With PBEsol+DMFT, we obtain for Sr₂CuS₃ in Immm, No. 71 (on the lattice of Ba2CuS3) a calculated bandgap of 0.00 eV. Calculations on In₄AlP₄Bi in Imm2, No. 44 with GGA-PBEsol yield a heat of formation of -0.17 eV/atom. With r2SCAN meta-GGA, we obtain for Ca₄SOF₄ in C2/m, No. 12 a V/N of 15.5 Å³/atom. With r2SCAN meta-GGA, we obtain for orthorhombic RuB₂ (+1% biaxial strain in the (010) plane) a unit-cell edge length a of 2.896 Å, a unit cell dimension b of 4.615 Å, a c-axis lattice parameter of 4.079 Å, a D_calc of 7.474 g/cm^3, an average nearest-neighbor distance ⟨dNN⟩ of 1.934 Å and a minimum first-shell distance around Ru of 2.168 Å. Experimentally, RuB2 (Pmmn) has a = 2.867 Å (Quoted from Roof and Kempter, on the paper's own axes). Experimentally, unstrained RuB2 (Pmmn) has a density of 7.567 g/cm³ (X-ray).